Computed values

hexagonal SrCdSn (P6$_{3}$mc, no. 186) | MACE-MPA-0 (machine-learned potential) | volume 29.2 Å3/atom
MoPt2-type VPt$_{2}$ | PET-OMAD-S (machine-learned potential) | volume 14.2 Å3/atom [expt.: volume 14.39 Å³/atom (diffraction)]